{"compound": "KMnOCl2", "space_group": "P4/mmm", "method": "r²SCAN+U+rVV10", "theoretical electronic band gap [eV]": 0.43}
{"compound": "BaSr3SiI4", "space_group": "C2/m", "method": "HSE06", "theoretical electronic band gap [eV]": 0.76}
{"compound": "Cs2HgF2", "space_group": "P4/nmm", "method": "HSE06", "theoretical electronic band gap [eV]": 1.30}
{"compound": "K3P", "space_group": "P-3c1", "method": "HSEsol", "theoretical electronic band gap [eV]": 0.84}
{"compound": "CsNaPdAs2", "space_group": "Cmcm", "method": "HSEsol", "theoretical electronic band gap [eV]": 1.41}
{"compound": "CsI", "space_group": "P63/mmc", "method": "PBE", "theoretical electronic band gap [eV]": 3.79, "measured": "CsI (Pm-3m): band gap 6.0 eV"}
{"compound": "NaCaSiO3(OH)", "space_group": "P21", "method": "r²SCAN+rVV10", "theoretical electronic band gap [eV]": 5.22}
{"compound": "CoO(OH)", "space_group": "Pmn21", "method": "r²SCAN+rVV10", "theoretical electronic band gap [eV]": 1.20}
{"compound": "Cs2Si2O3S2", "space_group": "Cmc21", "method": "an optimally tuned hybrid with spin-orbit coupling", "theoretical electronic band gap [eV]": 6.57}
{"compound": "CsTlO2", "space_group": "R-3m", "method": "HSE06", "theoretical electronic band gap [eV]": 2.17}
{"compound": "YInSe2Br2", "space_group": "Pmm2", "method": "DD-r²SCANH with spin-orbit coupling", "theoretical electronic band gap [eV]": 2.16}
{"compound": "RbBS3", "space_group": "P21/c", "method": "r2SCAN", "theoretical electronic band gap [eV]": 2.67}
{"compound": "Ba2PbHfO6", "space_group": "R-3", "method": "HSE06", "theoretical electronic band gap [eV]": 3.99}
{"compound": "Ca2BN2(N3)", "space_group": "R-3m", "method": "HSE06", "theoretical electronic band gap [eV]": 3.92}
{"compound": "LiBO2", "space_group": "I-42d", "method": "PBE0", "theoretical electronic band gap [eV]": 9.96, "measured": "LiBO2 (P21/c): optical gap 7.56 eV (vacuum-UV transmission cutoff)"}
{"compound": "LiBePO4", "space_group": "I-4", "method": "r²SCAN0", "theoretical electronic band gap [eV]": 9.95}
{"compound": "NaReO4", "space_group": "Cmcm", "method": "HSE06", "theoretical electronic band gap [eV]": 5.78}
{"compound": "Sr2IBrF2", "space_group": "P4mm", "method": "r²SCAN+rVV10", "theoretical electronic band gap [eV]": 5.15}
{"compound": "SrCd2", "space_group": "Imma", "method": "r2SCAN", "theoretical electronic band gap [eV]": 0.00}
{"compound": "ordered LiSr0.5Ca0.5H3", "space_group": "P4/mmm", "method": "DD-RSH-CAM with spin-orbit coupling", "theoretical electronic band gap [eV]": 3.23}
{"compound": "Cs2ThI3Cl3", "space_group": "P3m1", "method": "r2SCAN", "theoretical electronic band gap [eV]": 3.61}
{"compound": "KMgH3", "space_group": "R-3", "method": "HSE06", "theoretical electronic band gap [eV]": 4.36}
{"compound": "Lu4As2Te3", "space_group": "Immm", "method": "HSE06", "theoretical electronic band gap [eV]": 0.27}
{"compound": "In4SnTeBr4", "space_group": "P-4m2", "method": "HSEsol", "theoretical electronic band gap [eV]": 1.06}